| Compound | Symmetry | Case | Theory | Computed band gap E$_{g}$ [eV] | observed |
|---|---|---|---|---|---|
| PtPd2Hg | C2/m | - | GGA-PBE | 0.0 | - |
| Co$_{4}$Cu | Immm | (001) face, 18.2 Å thick | r²SCAN | 0.0 | - |
| SnS$_{2}$ | I$\bar{4}$2d | (110) face, 6.1 Å thick | GGA-PBEsol | 1.1 | SnS2 (P-3m1): band gap 2.22 eV (single crystal, n-type, grown by chlorine vapor transport) |
| Ru$_{2}$CoSn | Fm$\bar{3}$m | - | r²SCAN | 0.0 | - |
| RuCoGeSi | P2$_{1}$ | (001) face, 4.7 Å thick | LDA | 0.0 | - |
| BaSrTi$_{2}$O$_{6}$ | Fm$\bar{3}$m | - | revPBE | 1.8 | Ba0.5Sr0.5TiO3 (alloy, Pm-3m): optical gap 3.2 eV (film, spin-coated at 8000 rpm on Si(100), annealed 850 C, reflectance Tauc plot) |
| CdZnSSe | P3m1 | - | HSE06@PBE | 1.6 | Cd0.5Zn0.5S0.5Se0.5 (wurtzite, P63mc): band gap 2.45 eV (film, 300 K, optical transmission) |
| Mg$_{6}$CdHgZn$_{4}$O$_{12}$ | P1 | - | HSE06@PBE | 2.6 | - |
| CuTiSn | P63mc | - | GGA-PBE | 0.0 | - |
| α-quartz SiO$_{2}$ | - | (0001) face, 5.5 Å thick | HSE06@PBE | 5.4 | bulk SiO2 (quartz, P3121): band gap 9.0 eV (approximate) |
| trigonal FeGa$_{2}$S$_{4}$ | - | two-dimensional structure, 1-layer | rev-vdW-DF2 | 0.0 | - |
| GaAl$_{2}$ | C2/m | - | r²SCAN+D3(BJ) | 0.0 | - |